Simulation summary

Within HSEsol, Ca3ZrSi2O9 [P21/c] is found to have a volume of 12.8 Å³/atom. When Ca3ZrSi2O9 (P21/c) is measured, the volume is 13.05 Å³/atom (diffraction). MgTe2O5 [Pbcn] was studied in DFT (PBE), where its volume equals 15.2 Å³/atom. When MgTe2O5 (Pbcn) is measured, the volume is 14.44 Å³/atom (295 K, diffraction). cubic TiCaO3 [#221] was studied in PET-OMATPES (a learned potential that was trained on r2SCAN), at its own relaxed structure and not DFT's, where its volume equals 11.5 Å³/atom. Measurements on TiCaO3 (Pnma) find a volume of 11.18 Å³/atom (diffraction). Within RPBE, Ba2ZnSi2O7 [C2/c] is found to have a volume of 15.9 Å³/atom. As measured, it has a volume of 14.81 Å³/atom (293 K, diffraction). La5Si3 [#140] was studied in BEEF-vdW, where its volume equals 28.0 Å³/atom. Experiment gives La5Si3 (I4/mcm) a volume of 28.05 Å³/atom (diffraction). hexagonal La2O3 [P-3m1] was studied in r2SCAN0, where its volume equals 16.3 Å³/atom. When La2O3 (Ia-3) is measured, the volume is 18.62 Å³/atom (diffraction). Within optB88-vdW, CsB3O5 [#19] is found to have a volume of 13.4 Å³/atom. In experiments on it, the volume is 13.35 Å³/atom (diffraction). Co2MnGe [Fm-3m] was studied in DFT (PBE), where its volume equals 11.8 Å³/atom.